Simulation summary

| Crystal | Space group | Functional | Volume [Å³/atom] | experiment |
|---|---|---|---|---|
| orthorhombic Fe4O5 | Cmcm | r²SCAN | 9.8 | volume = 9.94 Å³/atom (diffraction) |